Computed values

Calculations on tetragonal iron gallium telluride FeGa₂Te₄ (space group P4̄2m) (-1.2% uniaxial strain along [001]) with PBEsol (remark: not the ground state) yield a minimum optical phonon frequency ω_min at the Γ point (imaginary modes negative) of 51.14 cm⁻¹.
Calculations on Fe6SbSi (space group P4/mmm) with PET-OMat-S (machine-learned potential) yield a minimum optical phonon frequency ω_min at the Γ point (imaginary modes negative) of 128.0 cm⁻¹.
With HSE06, we obtain for tetragonal Hf-Ti-Ag compound HfTi₂Ag₃ (space group P4/mmm) a minimum optical phonon frequency ω_min at the Γ point (imaginary modes negative) of 61.15 cm⁻¹.
With r²SCAN, we obtain for trigonal cobalt aluminum silicide Co₂AlSi₂ (space group P3̄m1) (+0.75% biaxial strain in the (10-10) plane) a minimum optical phonon frequency ω_min at the Γ point (imaginary modes negative) of 215.3 cm⁻¹.
With PBEsol, we obtain for rhombohedral In₅PAs₂Sb₂ (space group R3m) (remark: metallic, and in good metals electrons carry most of the heat; the lattice part leaves out scattering by electrons, so may be too high) a minimum optical phonon frequency ω_min at the Γ point (imaginary modes negative) of 25.72 cm⁻¹, an average lattice thermal conductivity at room temperature of 8.431 W m⁻¹ K⁻¹, a κ_L (⊥ c, 300 K) of 9.191 W m⁻¹ K⁻¹ and a mean κ_lat of the monoisotopic crystal at room temperature of 8.456 W m⁻¹ K⁻¹.
With r²SCAN, we obtain for monoclinic lanthanum yttrium molybdenum nitride LaYMo₂N₆ (space group Pm) (+1.2% uniaxial strain along [001]) a minimum optical phonon frequency ω_min at the Γ point (imaginary modes negative) of 56.11 cm⁻¹, an average high-frequency dielectric constant of 7.248 and a static refractive index n(0) averaged over directions of 2.692.
Calculations on cubic cesium lithium aluminum chloride Cs₂LiAlCl₆ (space group Fm3̄m) with LDA yield a minimum optical phonon frequency ω_min at the Γ point (imaginary modes negative) of 64.54 cm⁻¹.
With r²SCAN, we obtain for rhombohedral perovskite LaAlO₃ (+2.25% shear strain between [1-100] and [11-20]) a minimum optical phonon frequency ω_min at the Γ point (imaginary modes negative) of 45.48 cm⁻¹, an average high-frequency dielectric constant of 4.396 and a static refractive index n(0) averaged over directions of 2.097. In the lab, unstrained LaAlO3 (R-3c) shows a refractive index of 2 (at 1240 nm, spectroscopic ellipsometry). In the lab, unstrained LaAlO3 (perovskite, R-3c) shows an electronic permittivity of 4.51 (single crystal, FTIR reflectivity with factorized TO-LO fit).
Calculations on cubic copper phosphide Cu₃P (space group Pm3̄m) with PBEsol yield a minimum optical phonon frequency ω_min at the Γ point (imaginary modes negative) of -118.7 cm⁻¹.
Calculations on orthorhombic W-Mo compound W₃Mo (space group Cmmm) with HSE06 yield a minimum optical phonon frequency ω_min at the Γ point (imaginary modes negative) of 99.85 cm⁻¹.
Calculations on fluorite CdF2 (space group Fm-3m) (-0.75% uniaxial strain along [111]) with r²SCAN yield a minimum optical phonon frequency ω_min at the Γ point (imaginary modes negative) of 229.3 cm⁻¹.
Calculations on tetragonal Mg-Cd-Pt-In compound MgCdPt₂In₂ (space group P4̄m2) with PET-OMAD-S (machine-learned potential) yield a minimum optical phonon frequency ω_min at the Γ point (imaginary modes negative) of 67.83 cm⁻¹.
Calculations on Y4AgAl3 (space group Pmmm) with HSE06 yield a minimum optical phonon frequency ω_min at the Γ point (imaginary modes negative) of 26.63 cm⁻¹.
With r2SCAN+rVV10, we obtain for monoclinic SnHf₂S₂Se₄ (space group C2) a minimum optical phonon frequency ω_min at the Γ point (imaginary modes negative) of 46.41 cm⁻¹.
With optB88-vdW, we obtain for cubic rhodium gallium germanide Rh₂GaGe (space group Fm3̄m) a minimum optical phonon frequency ω_min at the Γ point (imaginary modes negative) of 128.2 cm⁻¹.
With r²SCAN, we obtain for triclinic SnPbGe₂Si₈ (space group P1) (+2.4% biaxial strain in the (010) plane, other dimensions held) a minimum optical phonon frequency ω_min at the Γ point (imaginary modes negative) of 63.84 cm⁻¹.
With PBEsol, we obtain for orthorhombic strontium aluminum gallium germanide SrAl₂GaGe (space group Imm2) a minimum optical phonon frequency ω_min at the Γ point (imaginary modes negative) of 56.11 cm⁻¹, an EPC constant λ of 0.504 and an electron mean free path at room temperature of 6.847 nm.
With Stillinger-Weber (force field), we obtain for CdHg4S5 (space group I-4) a minimum optical phonon frequency ω_min at the Γ point (imaginary modes negative) of 75.38 cm⁻¹.
With r²SCAN, we obtain for CuInGa4S8 (space group P-42m) a minimum optical phonon frequency ω_min at the Γ point (imaginary modes negative) of 63.14 cm⁻¹, an average lattice thermal conductivity at room temperature of 9.158 W m⁻¹ K⁻¹, a κ_L (⊥ c, 300 K) of 10.07 W m⁻¹ K⁻¹, a lattice contribution to the c-axis thermal conductivity at room temperature of 7.334 W m⁻¹ K⁻¹ and a mean κ_lat of the monoisotopic crystal at room temperature of 9.259 W m⁻¹ K⁻¹.
Calculations on trigonal lanthanum zirconium cobalt silicide LaZrCo₂Si₂ (space group P3̄m1) with MACE-MPA-0 (machine-learned potential) yield a minimum optical phonon frequency ω_min at the Γ point (imaginary modes negative) of 91.36 cm⁻¹.
Calculations on orthorhombic Ga₄AlP₄As (space group Imm2) (-0.8% biaxial strain in the (010) plane) with r²SCAN yield a minimum optical phonon frequency ω_min at the Γ point (imaginary modes negative) of 72.71 cm⁻¹, an average high-frequency dielectric constant of 9.210 and a static refractive index n(0) averaged over directions of 3.035.
With HSE06, we obtain for orthorhombic zirconium silver germanide Zr₂Ag₃Ge (space group Pmm2) a minimum optical phonon frequency ω_min at the Γ point (imaginary modes negative) of 46.16 cm⁻¹.
With SevenNet-l3i5 (machine-learned potential), we obtain for hexagonal titanium platinum germanide TiPtGe (space group P6̄m2) a minimum optical phonon frequency ω_min at the Γ point (imaginary modes negative) of 73.59 cm⁻¹.
Calculations on tetragonal InHCl (space group I4/mmm) (at 4 GPa) with r²SCAN yield a minimum optical phonon frequency ω_min at the Γ point (imaginary modes negative) of 35.90 cm⁻¹.
With HSE06, we obtain for KNa2P (space group Pmmn) (+1.5% biaxial strain in the (001) plane) a minimum optical phonon frequency ω_min at the Γ point (imaginary modes negative) of 52.02 cm⁻¹.
With PET-OMat-S (machine-learned potential), we obtain for tetragonal Zr-Co compound Zr₅Co (space group P4/mmm) a minimum optical phonon frequency ω_min at the Γ point (imaginary modes negative) of 51.00 cm⁻¹.
Calculations on Sn3Ge2Si3 (space group P3m1) with HSE06 yield a minimum optical phonon frequency ω_min at the Γ point (imaginary modes negative) of 37.40 cm⁻¹.
Calculations on tetragonal Mg-Cu-In compound Mg₃Cu₂In (space group P4/mmm) (on the lattice of Mg3Au2In) with SG4 yield a minimum optical phonon frequency ω_min at the Γ point (imaginary modes negative) of 64.34 cm⁻¹.
Calculations on EuGe2-type BaSi₂ (+0.75% biaxial strain in the (10-10) plane) with SevenNet-0 (machine-learned potential) yield a minimum optical phonon frequency ω_min at the Γ point (imaginary modes negative) of 85.36 cm⁻¹.
Calculations on SrLaAg2Si2 (space group P-3m1) with SevenNet-0 (machine-learned potential) yield a minimum optical phonon frequency ω_min at the Γ point (imaginary modes negative) of 67.55 cm⁻¹.
With HISS, we obtain for HfAu4 (space group I4/m) a minimum optical phonon frequency ω_min at the Γ point (imaginary modes negative) of 78.92 cm⁻¹.
Calculations on SrSnO3 (space group Cmcm) with SevenNet-0 (machine-learned potential) yield a minimum optical phonon frequency ω_min at the Γ point (imaginary modes negative) of 87.33 cm⁻¹.